[GGA-PBE] Sr3Nb2SnO9 in P4/mmm, tetragonal: mean atomic volume = 14 A^3/atom
[SevenNet-l3i5 (machine-learned potential)] ZrGe3O8 in Cm, monoclinic: mean atomic volume = 12 A^3/atom
[CHGNet 0.3.0 (machine-learned potential)] rock-salt TiN: mean atomic volume = 10 A^3/atom [experiment: volume 9.51 Å³/atom (diffraction)]
[GGA-PBE] T-La2CuO4 in I4/mmm, +1% biaxial strain in the (001) plane: mean atomic volume = 14 A^3/atom [experiment: unstrained La2CuO4 (Cmce): volume 13.63 Å³/atom (diffraction)]
[GGA-PBE] RhTe in F-43m: mean atomic volume = 26 A^3/atom [experiment: RhTe (P63/mmc): volume 19.51 Å³/atom (diffraction)]
[PET-MAD-S 1.6 (machine-learned potential)] MgPt3N3F3 in Pm, monoclinic, biaxially strained by -1% in the (001) plane: mean atomic volume = 13 A^3/atom
[PET-OMAD-S (machine-learned potential)] Ni3Zn3Ge2 in Pmm2, orthorhombic: mean atomic volume = 13 A^3/atom
[SevenNet-l3i5 (machine-learned potential)] MgZnGe2O6 in C2/c: mean atomic volume = 12 A^3/atom